Calculated properties

compound	space group	system	functional	result	experimental value
C2Cl4F2	C2/m, monoclinic	-	rev-vdW-DF2	density 2.17 g/cm³; energy above competing phases 42 meV/atom	-
Fe6GeB2 (112) surface	C2/m, monoclinic	-	r2SCAN	surface energy 2.16 J/m2	-
Mg3Ag7Hg2 intermetallic	P4/mmm, tetragonal	(001) face	r2SCAN	surface energy 0.85 J/m2	-
lithium scandium selenide (LiScSe2)	Fd-3m, cubic	-	r2SCAN+rVV10	shear modulus 36.5 GPa; Young's modulus 89 GPa	-
TaMnIr2 intermetallic	P4/mmm, tetragonal	(101) face	r2SCAN	surface energy 2.64 J/m2	-
MnCu4In intermetallic	P6_3mc, hexagonal	-	r2SCAN+DMFT at 600 K with a fixed double counting	magnetic ions' share of the states at the poorer edge of the gap by DMFT, taken as 0 if there is no gap or a wide band sets it 0.00 %; mean lasting moment of the Mn atoms by DMFT 3.71 μB	-
thorium nickel phosphide (Th2NiP2)	P6_3/mmc, hexagonal	-	r2SCAN	formation energy -1.49 eV/atom	-
Ge2Mo2O7	C2/m, monoclinic	-	r2SCAN+DMFT on the frontier bands at 600 K	instantaneous local moment along one axis by DMFT on the frontier bands 2.99 μB	-
quadruple perovskite YCu3Mn4O12	-	-	r2SCAN+U	volume 9.6 Å³/atom	volume 9.63 Å³/atom (diffraction)
yttrium iridium germanide (YIrGe)	Pnma, orthorhombic	-	r2SCAN	volume 18.7 Å³/atom	-
ZrTiCu intermetallic	I4mm, tetragonal	-	r2SCAN	bulk modulus 122 GPa	-
cubic perovskite CaNbO3	Pm-3m, cubic	-	r2SCAN	shear modulus 73 GPa; Young's modulus 193 GPa	-